At the PBE level, Li5AsO in F-43m shows an orientationally averaged effective hole mass (harmonic average) of 0.201 m₀.
At the MACE-MPA-0 (machine-learned potential) level, InB2P3 in Imm2 shows a bulk modulus K of 101 GPa.
At the TPSS level, Y2CdP2Br2 in R3m shows a theoretical minimum direct energy gap of 0.593 eV.
According to PBEsol+D4, trigonal Te in P3_121 (uniaxial strain ε = -3% along [1-100]) (remark: without LO-TO splitting) has an ω_max(Γ) of 126 1/cm. Experimentally, unstrained Te (P3221) has a highest zone-centre phonon of 141 cm⁻¹ (Raman at room temperature).
At the rev-vdW-DF2 level, Ge4SSe3 in Pmc2_1 (uniaxial strain ∥ [100]: -3%, transverse dimensions constant) shows an orientationally averaged effective hole mass (harmonic average) of 0.315 m₀, an E(ε) − E(0) of 6.344 meV per atom and a uniaxial stress (+ tensile, − compressive) of -2.951 GPa.
At the PBE level, In6GaAs7 in R3m shows a V/N of 28.8 Å3/atom.
According to LAK, CuMnO2 in P-1 (at 2.5 GPa) has a max. atomic spin moment ms of 3.669 μ_B. As measured, CuMnO2 (triclinic, magnetically ordered, P-1) at ambient pressure has an ordered moment of 3.05 μB (powder, for Mn, earlier neutron diffraction).
According to optB86b-vdW, Al2Ni in Fm-3m has a V/N of 15.1 Å3/atom.